Compound, Symmetry, System, Functional, Remark, Result, lab value
"layered hexagonal AlN alloyed with Nd (16.7% of the cation sublattice), flat layers imposed", -, "stress-free, Al40Nd8N48 SQS supercell, one configuration", DFT-r2SCAN, not checked against measurements, a-axis lattice parameter 3.427 Å; c-axis lattice constant 4.502 Å, -
"layered hexagonal AlN alloyed with Gd (8.33% of the cation sublattice), flat layers imposed", -, "epitaxially strained to the (0001) plane of the wurtzite phase at -3% biaxial strain, single Al44Gd4N48 SQS", DFT-r2SCAN, not checked against measurements, a-axis lattice parameter 3.077 Å; c-axis lattice constant 5.414 Å, -
rutile TiO2 with 1 Y_Ti and 1 H_i per 8-f.u. cell, -, "most stable ordering identified (P1), optimized at zero stress, undistorted rutile axes labeled so that a ≤ b", DFT-PBEsol, not checked against measurements, cell length a 4.646 Å; b-axis lattice constant 4.772 Å; c lattice parameter 3.015 Å; cell volume per formula unit 33.36 Å³; max. cell-angle deviation from 90° 3.4 degrees, -
"ZrO2:(La,H) in the polar Pca2₁ phase, 6.25% cation-site La and 3.12% anion-site H", -, "stress-free, Zr30La2O62H2 SQS supercell, one configuration", DFT (LDA), not checked against measurements, a-axis lattice parameter 5.234 Å; b lattice parameter 5.045 Å; c-axis lattice constant 5.068 Å, -
rocksalt-structured GaN with substitutional Lu at a cation fraction of 4.17%, -, "stress-free, Ga46Lu2N48 SQS supercell, one configuration", r²SCAN+rVV10, not checked against measurements, a-axis lattice parameter 4.238 Å, -
GaP, "F-43m, no. 216", -, DFT-PBEsol, -, a-axis length 5.441 Å, "a = 5.45 Å (zincblende, table headed low temperature)"
"layered hexagonal AlN alloyed with Lu (25% of the cation sublattice), flat layers imposed", -, "stress-free, Al36Lu12N48 SQS supercell, one configuration", DFT-PBEsol, not checked against measurements, a-axis lattice parameter 3.441 Å; c-axis lattice constant 4.367 Å, -
"wurtzite GaN alloyed with Sc at 25% of cation sites, with Sc filling contiguous (0001) planes in turn", -, fully relaxed Ga36Sc12N48 supercell, DFT-r2SCAN, -, a-axis lattice parameter 3.258 Å; c-axis lattice constant 5.277 Å, -
anatase TiO2 supercell of 8 formula units with 1 Pb substituting for Ti and 2 F for O, -, "stress-free P-42m cell, most stable atomic arrangement found, axes from the ideal anatase unit cell (a ≤ b)", DFT (LDA), not checked against measurements, cell length a 3.757 Å; b-axis lattice constant 3.757 Å; c lattice parameter 10.464 Å; cell volume per formula unit 36.92 Å³, -
Ti5Ge3, "P6_3/mcm, no. 193", -, DFT-r2SCAN, -, a-axis length 7.547 Å; c lattice constant 5.196 Å, "a = 7.56, c = 5.23 Å (D8_8)"
rocksalt-structured Al0.75Sc0.25N with substitutional Lu at a cation fraction of 2.08%, -, "stress-free, Al35Sc12LuN48 SQS supercell, one configuration", DFT-r2SCAN, not checked against measurements, a-axis lattice parameter 4.194 Å, -
"Al/V co-substituted Pca2₁ HfO2 (Al on 3.12% of cation sites, V on 3.12% of cation sites)", -, "stress-free, Hf30AlVO64 SQS supercell, one configuration", DFT-r2SCAN, not checked against measurements, a-axis lattice parameter 5.269 Å; b lattice parameter 5.010 Å; c-axis lattice constant 5.047 Å, -
layered hexagonal (held flat) Al0.75Sc0.25N with La on 8.33% of the cation sites, -, "clamped to the wurtzite phase's (0001) plane at -2% biaxial strain, one quasi-random Al32Sc12La4N48 cell", r²SCAN+rVV10, not checked against measurements, a-axis lattice parameter 3.226 Å; c-axis lattice constant 5.016 Å, -
zinc blende AlN with Cr on 33.3% of the cation sites, -, "stress-free, one quasi-random Al32Cr16N48 cell", DFT-r2SCAN, not checked against measurements; an electronic state is unsure, a-axis lattice parameter 4.411 Å, -
"Mg and Hf co-doped wurtzite AlN (16.7% and 16.7% of cation sites, respectively)", -, "(0001) growth plane, -3% biaxial strain, disorder represented by a single quasi-random Al32Mg8Hf8N48 supercell", r²SCAN+rVV10, not checked against measurements, a-axis lattice parameter 3.139 Å; c-axis lattice constant 5.174 Å, -
"La/W co-substituted Pca2₁ ZrO2 (La on 6.25% of cation sites, W on 3.12% of cation sites)", -, "stress-free, Zr29La2WO64 SQS supercell, one configuration", DFT-r2SCAN, not checked against measurements, a-axis lattice parameter 5.343 Å; b lattice parameter 5.116 Å; c-axis lattice constant 5.138 Å, -
MgGa2, P63/mmc, -, DFT-r2SCAN, -, a-axis length 4.283 Å; c lattice constant 6.934 Å, "a = 4.343, c = 6.982 Å (diffraction)"
ZrReSi, P-62m, -, DFT-r2SCAN, -, a-axis length 6.973 Å; c lattice constant 3.423 Å, c = 3.457 Å
Ru, "P6_3/mmc, no. 194", at a constant hydrostatic tensile stress of 2 GPa, DFT-r2SCAN, -, a-axis length 2.710 Å; c lattice constant 4.268 Å, -
"zinc and titanium co-doped AlN, hexagonal BN-like polymorph with planarity enforced, 25% and 25% of cation sites respectively", -, "stress-free, Al24Zn12Ti12N48 SQS supercell, one configuration", DFT (LDA), not checked against measurements, a-axis lattice parameter 3.347 Å; c-axis lattice constant 4.229 Å, -
SrTiO3 perovskite, -, "film orientation: (001), biaxial strain: -2%, SG: I4cm, axes: pseudocubic, a ≤ b", r²SCAN+rVV10, not checked against measurements, cell length a 3.819 Å; b-axis lattice constant 3.819 Å; c lattice parameter 3.985 Å; cell volume per formula unit 58.12 Å³; average cation–anion–cation bond angle between linked octahedra 170.0 degrees, -
AlN in the NaCl (B1) structure containing 16.7% magnesium and 16.7% hafnium on the metal sites, -, "stress-free, Al32Mg8Hf8N48 SQS supercell, one configuration", DFT-r2SCAN, not checked against measurements, a-axis lattice parameter 4.201 Å, -
layered hexagonal (held flat) AlN with Sc on 33.3% of the cation sites, -, "clamped to the wurtzite phase's (0001) plane at -1% biaxial strain, one quasi-random Al32Sc16N48 cell", DFT-r2SCAN, not checked against measurements, a-axis lattice parameter 3.231 Å; c-axis lattice constant 4.552 Å, -
polar orthorhombic Hf0.5Zr0.5O2 (space group 29) with cation-site Sr at 3.12% and compensating O vacancies on 1.56% of the O sublattice, -, "(001) growth plane, +3% biaxial strain, disorder represented by a single quasi-random Zr16Hf15SrO63 supercell", DFT (LDA), not checked against measurements, a-axis lattice parameter 5.364 Å; b lattice parameter 5.153 Å; c-axis lattice constant 4.944 Å, -
"Zn and Zr co-doped wurtzite AlN (8.33% and 8.33% of cation sites, respectively)", -, "(0001) growth plane, 0% biaxial strain, disorder represented by a single quasi-random Al40Zn4Zr4N48 supercell", DFT-r2SCAN, not checked against measurements, a-axis lattice parameter 3.169 Å; c-axis lattice constant 5.020 Å, -
D022 NbPd3, "I4/mmm, no. 139", -, DFT-PBEsol, -, a-axis length 3.878 Å; c lattice constant 7.964 Å, "a = 3.87, c = 7.96 Å (diffraction)"
perovskite-type SrTiO3 in which zirconium replaces 5 of the titanium atoms in 8 formula units, -, "stress-free P1 structure, one SQS configuration, axes of the pseudocubic cell with a ≤ b ≤ c", r²SCAN+rVV10, not checked against measurements, cell length a 4.025 Å; b-axis lattice constant 4.032 Å; c lattice parameter 4.033 Å; cell volume per formula unit 65.44 Å³; average cation–anion–cation bond angle between linked octahedra 161.2 degrees; max. cell-angle deviation from 90° 0.1 degrees, -
YAg2, "I4/mmm, no. 139", -, DFT-r2SCAN, -, a-axis length 3.716 Å; c lattice constant 9.226 Å, "a = 3.701, c = 9.201 Å (MoSi2 type)"
layered hexagonal polymorph of ZnO (kept unbuckled) with magnesium on 50% of all metal sites and every other basal plane left dopant-free, -, fully relaxed Zn24Mg24O48 supercell, r²SCAN+rVV10, not checked against measurements, a-axis lattice parameter 3.462 Å; c-axis lattice constant 4.263 Å, -
perovskite-type SrTiO3 in which hafnium replaces 1 of the titanium atoms in 4 formula units, -, "film orientation: (001), biaxial strain: -3%, SG: P4, axes: pseudocubic, a ≤ b", DFT-PBEsol, not checked against measurements; for one orientation of the dopants, cell length a 3.823 Å; b-axis lattice constant 3.823 Å; c lattice parameter 4.068 Å; cell volume per formula unit 59.47 Å³; average cation–anion–cation bond angle between linked octahedra 166.0 degrees, -
polar orthorhombic ZrO2 (space group 29) with cation-site Mn at 9.38% and compensating O vacancies on 4.69% of the O sublattice, -, "stress-free, Zr29Mn3O61 SQS supercell, one configuration", DFT-HSE06, not checked against measurements; a more distorted form of the stress-free polar phase is lower, a-axis lattice parameter 5.224 Å; b lattice parameter 5.084 Å; c-axis lattice constant 5.094 Å, -
"layered hexagonal Al0.75Sc0.25N alloyed with Y (8.33% of the cation sublattice), flat layers imposed", -, "epitaxially strained to the (0001) plane of the wurtzite phase at +3% biaxial strain, single Al32Sc12Y4N48 SQS", r²SCAN+rVV10, not checked against measurements, a-axis lattice parameter 3.382 Å; c-axis lattice constant 4.427 Å, -